inverse Heusler CoMn2Ge (F-43m) | r²SCAN (remark: doubtful: the run may have ended in a false, metastable or unconverged electronic or spin state) | net magnetic moment: 2.23 μB per atom [measured: saturation moment per atom = 0.7475 μB (polycrystal, 5 K, SQUID)]
C18H12As4 (P-1) | optB88-vdW (remark: doubtful: the cells may differ in a second way, such as a distortion that only some of them made, so their differences needn't come from the stated change) | mean electron effective mass: 0.74 electron masses
rhombohedral AgSb2S4 (R-3m) | rev-vdW-DF2 | density of states within about 0.2 eV of the Fermi level: 0.467 states/eV per atom
Hf3ZrPd4Ge4 (Cm) | r²SCAN | lattice constant a: 15.21 Å | lattice constant b: 4.275 Å | lattice constant c: 7.401 Å | density: 10.61 g/cm³ | mean distance to the nearest neighbour: 2.613 Å | β of the conventional cell: 119.1 °
ZrNb3Si2 (Fmm2) | AM05 | density of states within about 0.2 eV of the Fermi level: 0.669 states/eV per atom
cubic ZnCa3O (Pm-3m), under biaxial strain of +2% in the (110) plane | AM05 | theoretical band gap: 0.00 eV
orthorhombic Al6Pt5 (Immm), at the lattice parameters of Ni5Al6 | r²SCAN (remark: doubtful: the average over energy may be far from the value at the Fermi level itself, and can even change the other way) | density of states within about 0.4 eV of the Fermi level: 0.283 states/eV per atom
rhombohedral SnAsS3 (R-3) | TASK | mean electron effective mass: 0.78 electron masses